Calculated properties

crystal; space group; case; theory; result; lab value
Hf3ZrSe8; No. 166; -; r2SCAN+D3(BJ); E_f -1.56 eV/atom; -
C18H10Cl2N2O4; P21/c; at 4 GPa; HSE06+D3(BJ); average volume per atom 8.7 Å3/atom; C18H10Cl2N2O4 (P21/c) at ambient pressure: volume = 10.73 Å³/atom (300 K, diffraction)
Ta2IrCo3Ni2; No. 65; -; vdW-DF-cx; calculated bandgap energy 0.00 eV; -
Cr4AgHgSe8; F-43m; -; PET-OMat-S (machine-learned potential); bulk modulus B_0 63 GPa; -
alpha-Sr2VO4; No. 139; -; LAK; "N(E) within ~0.2 eV of E_F 0.272 states/eV per atom; electron spin polarization in an energy window around E_F 99.63 %; largest local magnetic moment (spin contribution) 1.002 μ_B"; -
BaAlInPo4; No. 93; -; r2SCAN; average volume per atom 39.8 Å3/atom; -
K2Au2HfTe4; No. 21; -; HSE06; "calculated direct band gap 1.566 eV; median energy of optical excitations 4.493 eV"; -
Sc4Au3Zn; No. 123; -; LDA; N(E) within ~0.2 eV of E_F 0.758 states/eV per atom; -